Simulation summary

compound & symmetry & system & measured & theory & remark & result \\
\hline
lonsdaleite-type tin & - & -1.5% equibiaxial strain in (0001) & unstrained Sn (I41/amd): volume 27.06 Å³/atom (298 K, diffraction) & r2SCAN & - & volume 34.6 Å³/atom \\
Al4 Li1 Y1 & P-3m1, trigonal & - & - & WC & - & density of states within about 0.4 eV of the Fermi level 0.429 states/eV per atom \\
As1 In6 N4 P1 & P3m1, trigonal & - & - & PET-OMAD-S (machine-learned potential) & - & bulk modulus 93 GPa \\
Cu2 La1 Lu1 O2 Te2 & P4mm, tetragonal & - & - & r2SCAN & - & formation energy -1.99 eV/atom \\
Ga5In3P8 & P3m1 & - & - & GFN1-xTB (tight binding) & without LO-TO splitting & highest zone-center phonon frequency 380 cm-1 \\
S1 Se1 Si1 & Ima2, orthorhombic & - & - & optB86b-vdW & doubtful: it relaxed to a cell whose proportions differ from the given one's by over 8%; without LO-TO splitting & highest zone-center phonon frequency 563 cm-1 \\
sulfuryl chloride & Fdd2, orthorhombic & external pressure of 4 GPa & - & SOGGA & - & calculated smallest direct gap 3.914 eV \\
Zn2PbO4 & Cmmm & - & - & MACE-MPA-0 (machine-learned potential) & - & formation energy -1.30 eV/atom \\
Al1 Pt2 Sb1 Zr2 & I-42d, tetragonal & - & - & PET-OMat-S (machine-learned potential) & - & bulk modulus 138 GPa \\
Fe1 Ta2 Zn3 & R-3m, rhombohedral & - & - & MACE-MPA-0 (machine-learned potential) & not the ground state & shear modulus (Hill average) 74.34 GPa; Young's modulus (Hill average) 193.8 GPa; elastic constant C11 242.0 GPa; elastic constant C12 118.2 GPa; elastic constant C13 122.7 GPa; elastic constant C33 271.8 GPa \\
Co2 Mo1 Ta1 Ti2 & Fmm2, orthorhombic & - & - & HSE06 & - & calculated band gap 0.00 eV \\
NiPdAu2In8 & I4/mmm & - & - & HSE06 & - & lowest optical phonon at the zone centre (negative if imaginary) 61.56 cm⁻¹ \\
Ge1 Nb4 V1 & Amm2, orthorhombic & - & - & BLYP & doubtful: it includes the strain energy of another functional's geometry & energy of mixing from V5Ge and Nb5Ge in the Cmmm structure 27.40 meV/atom \\
Pb2 Se3 Sn2 Te1 & Pmmm, orthorhombic & - & - & MACE-MPA-0 (machine-learned potential) & - & formation energy -0.46 eV/atom \\
c-boron nitride & - & -0.5% [111] uniaxial strain & BN (hexagonal (h-BN), P63/mmc): smallest direct gap 6.45 eV (film, doped, 300 K, photocurrent excitation spectroscopy) & LDA & - & calculated smallest direct gap 8.789 eV \\
Au1 Hf1 Pt2 & I4/mmm, tetragonal & - & - & PBEsol & - & bulk modulus 230 GPa \\